## YAg (Pm-3m)
DFT-PBEsol results
bulk modulus B0: 76 GPa
measured: bulk modulus = 70.1 GPa (single crystal, from measured single-crystal elastic constants)